Simulation summary

When MoLi4H4 in #87 is calculated with DFT-PBEsol, the volume is 9 Å³/atom. When AlGa3In3Sb7 in #160 (ε_[0001] = -1%, uniaxial) is calculated with DFT-PBE, the volume is 33 Å³/atom. When Sr2BiTaO6 in P21/c is calculated with DFT-PBEsol, the volume is 15 Å³/atom. When tetragonal WO3 in #130 is calculated with PET-OMat-S (machine-learned potential) (remark: doubtful), the volume is 14 Å³/atom. When it is measured, the volume is 13.74 Å³/atom (diffraction). We ran SevenNet-l3i5 (machine-learned potential) on TiMoN in I41md and found that its volume is 12 Å³/atom. When TeMoO6 in #123 (P = 5 GPa) is calculated with PET-OMat-S (machine-learned potential), the volume is 14 Å³/atom. When ordered Mg0.75Zn0.25Se in #166 is calculated with rev-vdW-DF2, the volume is 21 Å³/atom. We ran rev-vdW-DF2 on ordered HgSe0.2Te0.8 in #139 and found that its volume is 28 Å³/atom. When AlMgSe2I in #10 is calculated with DFT-PBEsol, the volume is 27 Å³/atom. When Rh is calculated with DFT (LDA), the volume is 13 Å³/atom. In experiments on Rh (Fm-3m), the volume is 13.75 Å³/atom (diffraction). We ran PET-OMat-S+D3(BJ) (machine-learned potential) on Sr2RbCsI6 in #123 and found that its volume is 51 Å³/atom. When GaSb4As5 in Cm is calculated with PET-OMAD-S (machine-learned potential), the volume is 29 Å³/atom. When SrNi2Ge2 in I4/mmm is calculated with DFT-PBEsol, the volume is 17 Å³/atom. We ran MACE-MPA-0 (machine-learned potential) on MgCu3 in #164 (P = 2 GPa) and found that its volume is 14 Å³/atom. We ran DFT-PBE on Nb2C in #164 and found that its volume is 14 Å³/atom. We ran DFT-PBEsol on Ta2LuYO8 in #3 (+3% (001) biaxial strain) and found that its volume is 12 Å³/atom. We ran r²SCAN+SOC on Pt2CuAl6 in I4/mmm (+0.75% biaxial strain in the (001) plane) and found that its volume is 17 Å³/atom. We ran non-SCC DFTB (tight binding) on SiO2 in Fd-3m (-2.4% uniaxial strain along [001]) and found that its volume is 16 Å³/atom. As measured, unstrained SiO2 (Fd-3m) has a volume of 15.04 Å³/atom (diffraction). When Au3NaSe2 in #164 is calculated with vdW-DF-cx, the volume is 25 Å³/atom. We ran DFT-PBEsol on ordered AuGa0.5Al1.5 in #47 (remark: doubtful: it relaxed to a cell whose proportions differ from the given one's by over 8%) and found that its volume is 19 Å³/atom. We ran SevenNet-l3i5+D3(BJ) (machine-learned potential) on Sn5MgO6 in #8 (P = 6 GPa) and found that its volume is 15 Å³/atom. We ran DFT (LDA) on sphalerite (ZnS) (-1% (111) biaxial strain) and found that its volume is 18 Å³/atom. Measurements on unstrained ZnS (F-43m) find a volume of 19.78 Å³/atom (diffraction). When Sn2SSe2Te in P3m1 (at 2 GPa) is calculated with DFT (LDA), the volume is 24 Å³/atom. When BiInO2 in #99 is calculated with DFT-r2SCAN, the volume is 18 Å³/atom. We ran DFT-PBEsol on B2 TiCu in Pm-3m (started as CsCl type) and found that its volume is 14 Å³/atom. Experimentally, TiCu (P4/mmm) has a volume of 14.08 Å³/atom (diffraction). We ran PET-OMat-S (machine-learned potential) on Nb3Ta4C7 in #166 and found that its volume is 11 Å³/atom. We ran DFT-r2SCAN on Ga3InP3As in #38 and found that its volume is 22 Å³/atom. When NaNO2 in Imm2 (-1.6% uniaxial strain along [001]) is calculated with DFT-PBEsol, the volume is 13 Å³/atom. Experiment gives unstrained NaNO2 (Imm2) a volume of 13.83 Å³/atom (diffraction). We ran MACE-MPA-0 (machine-learned potential) on Nb2TaV3C6 in #174 and found that its volume is 11 Å³/atom. We ran rev-vdW-DF2 on GaB5N5As in #156 and found that its volume is 10 Å³/atom. We ran SevenNet-0 (machine-learned potential) on B20 CoGe in P213 (at 20 GPa) and found that its volume is 11 Å³/atom. We ran PET-OMAD-S (machine-learned potential) on NbGaC2 in #186 and found that its volume is 13 Å³/atom.